Calculations on Pb3SiO (space group Pm-3m) with GGA-PBEsol yield a volume per atom of 23.6 Å^3/atom.

With SevenNet-0 (machine-learned potential), we obtain for NiAl2 (space group #164) a volume per atom of 13.8 Å^3/atom.

With Tersoff (force field), we obtain for Ge5Si11 (space group #6) ((010) biaxial strain, ε = -1%) a volume per atom of 20.5 Å^3/atom.

In the lab, CuBr2 (C2/m) shows a volume of 25.58 Å³/atom (293 K, diffraction). With PBE+D3(BJ), we obtain for CuBr2 (space group P4/mmm) a volume per atom of 29.6 Å^3/atom.